First-principles data

Ag2MgSiS4(010) (space group Pc, no. 7) | DFT (r2SCAN) | ionization energy 6.05 eV
Zr6Cu16Al7(311) (space group Fm-3m, no. 225) | DFT (r2SCAN) | surface energy 2.12 J/m2
NdAlGe (space group I41md, no. 109) | DFT (r2SCAN) | formation energy -0.78 eV/atom
ScCu5Ga7 (space group Imm2), (001) surface | DFT (r2SCAN) | adsorption energy of whole CH4 in r2SCAN -0.20 eV
PbOsO3(211) (space group Fd-3m, no. 227) | r2SCAN+rVV10 | surface energy 1.32 J/m2
Y3Cu4Si4 (space group Immm) | DFT-PBEsol | bulk modulus 119 GPa
La2O2(O2) (space group C2/m, no. 12), (201) facet | r2SCAN+rVV10 | surface energy 1.00 J/m2
V6CoRh(211) (space group Pm-3, no. 200) | DFT (r2SCAN) | surface energy 2.97 J/m2
CdAl4Sb4S (space group R3m) | a calculation of effective masses (r2SCAN on HSE06's structure, without spin-orbit coupling) | electron mass in the lightest direction 0.15 mₑ | electron mass in the heaviest direction 0.24 mₑ | density-of-states mass of the electrons 0.19 mₑ | electrons' distance to the next band at their edge 0.87 eV | electrons' least distance to the next band, among the states near their edge 0.77 eV | distance from the electrons' edge to the other spin's 0.00 eV
zincblende gallium antimonide | QSGW | theoretical band gap 1.17 eV; vs expt.: band gap = 0.81 eV (zincblende, 4 K)
Cd2ZnS3 (space group Imm2, no. 44) | r2SCAN+rVV10 | density 4.66 g/cm³ | energy above competing phases 11 meV/atom | cohesive energy 3.09 eV/atom
Lu24Cu7TiO48 (space group P1, no. 1) | r2SCAN+U | shear modulus 73 GPa | Young's modulus 189 GPa